DFT results

With DFT-LDA, we obtain for MoN2Ta(10-10) surface (#164) (film thickness 7.4 Å) an E_surf of 2.56 J/m^2.

Calculations on CaCuP (#194) with rev-vdW-DF2 yield a computed band gap Eg of 0.00 eV. Experiment gives CaCuP (hexagonal, planar Cu-P sheets, P63/mmc) a band gap of 0.9 eV (film, optical transmission and reflection).

Calculations on Co2La2O3Se2(100) surface (#139) (film thickness 6.0 Å) with DFT-LDA (remark: not the ground state) yield a mean density of states in a window of roughly ±0.2 eV centred on EF of 0.617 states/eV per atom, a spin polarization near EF of -60.64 % and a maximum atom-resolved spin moment of 1.764 μ_B.

Calculations on a sheet of FeNbSe4 (Cm) (5 layers) with PBE+D3(BJ) (remark: doubtful) yield a density of states at the Fermi level of 0.313 states/eV per atom.

With rev-vdW-DF2, we obtain for a 2D sheet of Ge2SSe3Sn2 (#6) (2-layer) (remark: doubtful) an ionization potential (IP) of 3.59 eV.

Calculations on the (11-20) surface of KInS2 (R-3m) (5.9 Å film) with PBE0@PBE yield an ionization potential (IP) of 5.68 eV.

With GGA-PBEsol, we obtain for GePbSSe(100) surface (#31) (film thickness 4.0 Å) an E_surf of 0.25 J/m^2.

With GGA-PBEsol, we obtain for zincblende zinc sulfide(110) surface (#216) (film thickness 5.7 Å) an electron affinity χ of 3.70 eV. As measured, it has an electron affinity of 3.8 eV ((110) face, photoemission ionisation energy minus band gap).